1. ZrO2 in P42/nmc, -0.75% uniaxial strain along [110]: HSE06@PBE calculated smallest direct gap 6.175 eV; vs measured: ZrO2 (tetragonal, P42/nmc): smallest direct gap 5.87 eV (film, nanostructure, 5 nm layers in Al2O3 nanolaminate, Al2O3 absorption subtracted, optical transmission and reflection)
2. orthorhombic O5Ta2 in No. 65, -1% biaxial strain in the (100) plane: GGA-PBE calculated smallest direct gap 2.853 eV; vs measured: unstrained O5Ta2 (Amm2): band gap 4.0 eV (powder, diffuse reflectance)